Computed values

- TaMoZn4 (F-43m): SevenNet-0 (machine-learned potential) (remark: without LO-TO splitting) highest optical phonon frequency at Γ 329 cm^-1
- Li2PtO3 (C2/m): B3LYP calculated band gap E_g 4.0 eV; vs measured: band gap 2.3 eV (UV-visible reflectance)
- Sr2AuAs (Fm-3m): MACE-MPA-0 (machine-learned potential) volume 28 Å3/atom
- YRuGa (P-62m): PET-OMat-S (machine-learned potential) (remark: without LO-TO splitting) highest optical phonon frequency at Γ 250 cm^-1
- CsRb2Ir3S6 (Cm), +2% isotropic strain within the (001) plane: DFT-HSE06 calculated band gap E_g 2.3 eV
- Ca2O2BrCl (C2/m): optB88-vdW (remark: doubtful: it includes the strain energy of another functional's geometry) E_mix (ref. CaOCl and CaOBr, both C2/m) -0.864 meV atom⁻¹
- SrNiLiGa (R3m): MACE-MPA-0 (machine-learned potential) formation energy -0.3 eV atom⁻¹
- GaSb3Se3Te3 (Pm): r2SCAN+rVV10 frequency of the lowest Γ-point optical mode (negative values denote imaginary frequencies) -49.34 cm^-1
- Y3AsBi2 (P-3m1): r2SCAN+SOC formation energy -1.3 eV atom⁻¹
- Ga2Al2N3Sb (Cmm2): DFT-HSE06 volume 15 Å3/atom
- Hf2ZrSe6 (R-3): DFT (LDA) volume 23 Å3/atom
- scheelite-type barium tungstate (I41/a): DSH calculated band gap E_g 8.1 eV